| crystal | theory | formation energy from the elements [eV/atom] | experimental value |
|---|---|---|---|
| full-Heusler MnCo$_2$Si | r2SCAN | -0.49 | formation enthalpy = -169.6 kJ/mol (powder, 298 K, high-temperature direct synthesis calorimetry) |